Computed values

In experiments on FeNaO2 (R-3m), the saturation moment per atom is 1.25 μB (in a saturating field, pulsed-field magnetization to 25 T).
Task: estimate the r2SCAN+U+rVV10 result for FeNaO2 [Pmmn, #59].
Answer: magnetic moment 0.0 Bohr magnetons per atom

Task: estimate the r2SCAN result for V3Ni10Cu5Pb2 [P-4m2].
Answer: G 38 GPa and tensile modulus 102 GPa